3R-WS2 by r2SCAN+rVV10 → lowest optical phonon at the zone centre (negative if imaginary) 298.8 cm⁻¹, mean lattice thermal conductivity at 300 K 132.3 W/(m K), lattice thermal conductivity across the c axis at 300 K 197.1 W/(m K), mean lattice thermal conductivity at 300 K with a single isotope of each element 183.1 W/(m K) [lab value: WS2 (P63/mmc): thermal conductivity 53 W/(m K) (bilayer), thermal conductivity 124 W/(m K) (in the basal plane, 295 K)]
Hg3Mg2Se5 (space group R3m) by r2SCAN → volume 28.2 Å³ per atom
tetragonal Sr4AuGa (space group P4/mmm) by PBEsol → resistivity at 300 K 35.0 μΩ cm
La4Sb3As (space group Pm-3m) by PBEsol → energy of formation -1.29 eV per atom
tetragonal CrSb2 (space group I4/mcm) by OFR2 → calculated band gap 0.00 eV [lab value: CrSb2 (orthorhombic marcasite, Pnnm): band gap 0.14 eV (electrical resistivity)]
MgPb2ZnTe4 (space group R3m) by r2SCAN → hole mass (harmonic mean over directions) 0.602 m_e
tetragonal BaAlGaTe4 (space group P-42m) by r2SCAN+rVV10 (remark: doubtful: it includes the strain energy of another functional's geometry) → energy of formation -0.99 eV per atom
cubic Mg6ZnGa (space group Pm-3) by HSE06 → density of states within about 0.2 eV of the Fermi level 0.275 states/eV per atom